First-principles data

We ran TASK on ordered RbTe$_{0.75}$Se$_{0.25}$ in Pm, monoclinic (lattice fixed to that of Cs$_{4}$Te$_{3}$Se) and found that its median optical transition energy is 7.010 eV.
We ran PBEsol on CdLi$_{4}$N$_{2}$ in C2/m, monoclinic ((0001) in-plane biaxial strain of -1.2%) and found that its onset energy of strong light absorption (abs. coeff. 10/μm) is 1.946 eV, its reflectivity at 589 nm is 32.50 %, its refractive index at 589 nm is 3.491, its refractive index at 193 nm is 1.536 and its extinction coefficient at 193 nm is 1.240.
When FeRuSr$_{2}$O$_{6}$ in C2/m, monoclinic (+1% strain along the [100] axis, no transverse cell relaxation) is calculated with r2SCAN (remark: doubtful: two programs disagree under PBEsol), the magnetic moment per atom is 0.80 μB per atom.
In experiments on FeScO3 (R3c), the ordered moment is 3.71 μB (for Fe, roughly, at 5 K). We ran LDA on FeScO$_{3}$ in P4mm, tetragonal and found that its maximum atom-resolved spin moment is 3.691 μ_B.